According to PET-MAD-S 1.6 (machine-learned potential), trigonal ordered Sn0.2Si0.8C (space group P3m1) (-1% uniaxial strain along [1-100]) has an energy relative to the unstrained cell of 1.245 meV/atom and a uniaxial stress, positive in tension of -3.662 GPa.
At the PW91 level, L12 Pt3Pb shows a Poisson's ratio (Hill average) of 0.379, a longitudinal speed of sound in a polycrystal of 3.535 km/s, a transverse speed of sound in a polycrystal of 1.559 km/s and an elastic Debye temperature of 200.4 K.
At the HSE03 level, monoclinic GST (space group Cm) (+1.2% biaxial strain in the (100) plane) shows a calculated band gap of 0.00 eV. In the lab, unstrained Ge2Sb2Te5 (amorphous) shows an optical gap of 0.7 eV (optical absorption).
At the LDA level, trigonal GaAl2As2Sb (space group P3m1) (on the lattice of GaAl2P2Sb) shows a Poisson's ratio (Hill average) of 0.322, a longitudinal speed of sound in a polycrystal of 5.360 km/s, a transverse speed of sound in a polycrystal of 2.744 km/s and an elastic Debye temperature of 323.4 K.
According to PBEsol, NaLaMn2O6 (space group P4/mmm) (+0.8% uniaxial strain along [110]) (remark: not the ground state; doubtful) has a density of states within about 0.2 eV of the Fermi level of 0.175 states/eV per atom and a spin polarisation near the Fermi level of 98.76 %.
According to PBEsol, orthorhombic ordered MnSe0.5Te0.5 (space group C222) has a lattice constant a of 5.798 Å, a lattice constant b of 5.971 Å, a lattice constant c of 5.920 Å, a density of 5.128 g/cm³, a mean distance to the nearest neighbour of 2.511 Å and a shortest distance from Te to its first shell of neighbours of 2.648 Å.
According to PBE0@PBE, monoclinic ordered Ga1.5Al0.5O3 (space group Cm) (at 2 GPa) has a calculated band gap of 5.04 eV. In experiments on Ga1.5Al0.5O3 (alloy, monoclinic beta, C2/m), the band gap is 5.15 eV (film, XPS energy loss onset).
According to PBE, tetragonal Ba2VRuO6 (space group P4/mmm) (+2.4% shear strain between [100] and [001]) (remark: doubtful) has a net magnetic moment of 0.15 μB/atom.
At the PBE+D3(BJ) level, Sb2Se2Te (space group R-3m) (remark: without LO-TO splitting) shows a highest zone-center phonon frequency of 193 cm-1.
According to PBEsol, monoclinic silica (space group C2/c) has a calculated band gap of 5.65 eV. In experiments on SiO2 (amorphous, fused silica), the band gap is 9.0 eV (298 K).
At the GW (G0W0 from PBEsol) level, LaYGa2O6 (space group P4/mmm) shows a calculated band gap of 4.37 eV.
According to r2SCAN+rVV10, orthorhombic PbSrHfSnO6 (space group Pmmm) has a hole mass (harmonic mean over directions) of 0.622 m_e.
At the GFN1-xTB (tight binding) level, trigonal Si4C3Ge (space group P3m1) (at 4.5 GPa) shows a volume of 13.7 Å³/atom.
According to rev-vdW-DF2, Na3BN2 (space group P21/c) (+0.8% biaxial strain in the (100) plane) has a hole mass (harmonic mean over directions) of 3.379 m_e.
According to r2SCAN+D4, rhombohedral AlBiO3 (space group R-3) (+2.4% biaxial strain in the (0001) plane, other dimensions held) has a lowest optical phonon at the zone centre (negative if imaginary) of 107.8 cm⁻¹.
At the HSE06 level, a two-dimensional crystal of tin selenide (+1.5% biaxial strain in its plane) shows a calculated band gap of 1.29 eV.